Simulation summary

Calculations on Ca1 Ga1 Zn2 (R-3m) with r2SCAN (remark: doubtful) yield a mean Fermi velocity of 7.448 10⁵ m/s.

With MS2, we obtain for Cu3Au-type Ni3Sn (ε_biax = +1% in the (001) plane) a mean Fermi velocity of 1.533 10⁵ m/s.

With r2SCAN, we obtain for L12 ZrPt3 (remark: doubtful) a mean Fermi velocity of 3.890 10⁵ m/s.

Calculations on Au2 Sb1 Sn1 (P-6m2) with OFR2 (remark: doubtful) yield a mean Fermi velocity of 8.157 10⁵ m/s.

With PBEsol, we obtain for Bi2 Zn1 (P-3m1) ([1-100]–[0001] shear strain: +5.4%) a mean Fermi velocity of 7.756 10⁵ m/s and a shear stress of 1.377 GPa.

With vdW-DF3-opt1, we obtain for In1 Pb2 (I4/mmm) (remark: doubtful) a mean Fermi velocity of 11.04 10⁵ m/s.

With TPSS, we obtain for L12 TiPt3 (Pm-3m) a mean Fermi velocity of 2.381 10⁵ m/s.

Calculations on CsCl-type IrAl (uniaxial strain ∥ [001]: +1.5%) with OFR2 (remark: doubtful) yield a mean Fermi velocity of 4.157 10⁵ m/s.

In the lab, Co2FeSi (Fm-3m) shows an ordered moment of 2.6 μB (L2_1 full Heusler, for Fe, 300 K, XMCD at L2). Calculations on Heusler Co2FeSi with PBEsol yield a mean Fermi velocity of 2.057 10⁵ m/s, a spin polarisation near the Fermi level of -70.89 % and a largest spin moment on one atom of 2.666 μB.

With r2SCAN, we obtain for L12 AuCu3 (remark: doubtful) a mean Fermi velocity of 8.790 10⁵ m/s.

With AM05, we obtain for Ni2 Rh1 W1 (I4/mmm) (ε_biax = -1.5% in the (100) plane) a mean Fermi velocity of 3.292 10⁵ m/s, an energy relative to the unstrained cell of 5.928 meV/atom and a mean in-plane stress, positive in tension of -5.322 GPa.

With PBEsol, we obtain for Co2AgNi (P4/mmm) (remark: doubtful) a mean Fermi velocity of 2.401 10⁵ m/s.

With TPSS, we obtain for BaSn (Cmcm) a mean Fermi velocity of 3.253 10⁵ m/s.

With PBEsol, we obtain for ZrNbMn2 (P4/mmm) (remark: doubtful) a mean Fermi velocity of 3.639 10⁵ m/s.

Calculations on Hf2 In1 N1 (R-3m) (uniaxial strain ∥ [11-20]: -1%) with r2SCAN (remark: doubtful) yield a mean Fermi velocity of 4.925 10⁵ m/s.

With LDA, we obtain for Au2 Ba1 (P6/mmm) (remark: doubtful) a mean Fermi velocity of 6.864 10⁵ m/s.